{"formula": "Cd₄S₂SeTe", "sg": "P3m1, trigonal", "case": "-3% uniaxial strain along [0001], other dimensions held", "xc": "Stillinger-Weber (force field)", "remark": "without LO-TO splitting", "highest phonon wavenumber at q = 0 (without LO–TO splitting) [1/cm]": 370}
{"formula": "Rb₂LiRhF₆", "sg": "Fm3̄m, cubic", "xc": "BLYP", "remark": "doubtful: it includes the strain energy of another functional's geometry", "E_form [eV per atom]": -2.58}
{"formula": "C16H24B2P2", "sg": "P-1", "case": "at 2 GPa", "xc": "r2SCAN+D3(BJ)", "atomic volume [Å³/atom]": 8.3, "lab value": "C16H24B2P2 (P-1) at ambient pressure: volume = 9.55 Å³/atom (99 K, diffraction)"}
{"formula": "SrYMg₄Pt₂", "sg": "Amm2, orthorhombic", "case": "-1% uniaxial strain along [100]", "xc": "r2SCAN", "a-axis length [angstrom]": 8.184, "unit-cell parameter b [angstrom]": 4.237, "unit-cell parameter c [angstrom]": 10.59, "crystal density [g/cm^3]": 6.008, "mean nearest-neighbour (NN) spacing [angstrom]": 2.811, "shortest center-to-vertex distance in the Y coordination polyhedron [angstrom]": 3.029}